First-principles data

Task: estimate the PET-OMAD-S (machine-learned potential) result for ordered Sn₀.₂Si₀.₈C (space group R3m, rhombohedral).
Answer: bulk modulus 191 GPa

Task: estimate the bond-order (force field) result for zinc-blende CdTe.
Answer: bulk modulus 37 GPa
In the lab, it shows a bulk modulus of 42.4 GPa (cubic, 298 K).

Q: What does GFN1-xTB (tight binding) give for S2 Se2 W1 Zr1 (space group P3m1, trigonal) (remark: doubtful: it relaxed to a cell whose proportions differ from the given one's by over 8%)?
A: The bulk modulus is 54 GPa.

Q: What does LDA give for BeCl2 (space group P-3m1)?
A: The bulk modulus is 35 GPa.

Task: estimate the GFN1-xTB (tight binding) result for Al1 As3 Ga2 (space group Cm, monoclinic).
Answer: bulk modulus 59 GPa

Q: What does Stillinger-Weber (force field) give for Se1 Te5 Zn6 (space group P31m, trigonal)?
A: The bulk modulus is 60 GPa.

Task: estimate the PBE result for rock-salt MgSe (space group Fm-3m).
Answer: bulk modulus 61 GPa
When it is measured, the bulk modulus is 62.8 GPa (powder, energy-dispersive X-ray diffraction under pressure).

Task: estimate the PET-MAD-S 1.6 (machine-learned potential) result for CuLi2F3 (space group I4/mmm) (remark: doubtful: it relaxed to a cell whose proportions differ from the given one's by over 8%).
Answer: bulk modulus 79 GPa

Task: estimate the PBE result for MgCu2-type LuAl₂.
Answer: bulk modulus 84 GPa

Task: estimate the PBEsol result for CsCl-type SiRu (space group Pm3̄m, cubic).
Answer: bulk modulus 277 GPa

Q: What does PBEsol give for Cu3Au-type TiZn₃ (cell parameters taken from TiPd₃)?
A: The bulk modulus is 111 GPa.

Q: What does PET-OMat-S (machine-learned potential) give for In2HfWO7 (space group Cm)?
A: The bulk modulus is 104 GPa.

Task: estimate the PET-OMat-S (machine-learned potential) result for LiZn (space group Pm-3m).
Answer: bulk modulus 35 GPa

Task: estimate the PET-MAD-S 1.6 (machine-learned potential) result for Al2 Ga1 Sb3 (space group P3m1, trigonal).
Answer: bulk modulus 50 GPa

Task: estimate the SevenNet-l3i5 (machine-learned potential) result for dhcp Al (space group P63/mmc) (started as P63/mmc).
Answer: bulk modulus 75 GPa
In the lab, Al (Fm-3m) shows a bulk modulus of 70 GPa (approximate).

Q: What does PET-OMAD-S+D3(BJ) (machine-learned potential) give for N8 Si3 Zr3 (space group C2, monoclinic)?
A: The bulk modulus is 173 GPa.

Task: estimate the PET-OMat-S (machine-learned potential) result for C2 Li1 Sc1 (space group P4/nmm, tetragonal).
Answer: bulk modulus 98 GPa

Q: What does PET-OMat-S (machine-learned potential) give for AuCu3-type YSn3 (space group Pm-3m)?
A: The bulk modulus is 56 GPa.

Task: estimate the Stillinger-Weber (force field) result for Cd3 Hg1 S2 Se2 (space group Pmm2, orthorhombic).
Answer: bulk modulus 58 GPa

Q: What does PBEsol give for glaserite-type K3NaSe2O8 (space group P-3m1)?
A: The bulk modulus is 30 GPa.

Task: estimate the PBE result for C2 In1 Sc1 Zn1 (space group P4̄m2, tetragonal).
Answer: bulk modulus 92 GPa

Task: estimate the PET-MAD-S 1.6 (machine-learned potential) result for In1 N2 Y1 (space group P4/mmm, tetragonal).
Answer: bulk modulus 161 GPa

Q: What does r²SCAN give for wurtzite GaAs (space group P63mc)?
A: The bulk modulus is 73 GPa.
In the lab, GaAs (phase not stated) shows a bulk modulus of 78.4 GPa (single crystal, 77.4 K, from single-crystal elastic constants).

Task: estimate the PET-OMat-S (machine-learned potential) result for Cu5AuSn2 (space group Amm2).
Answer: bulk modulus 101 GPa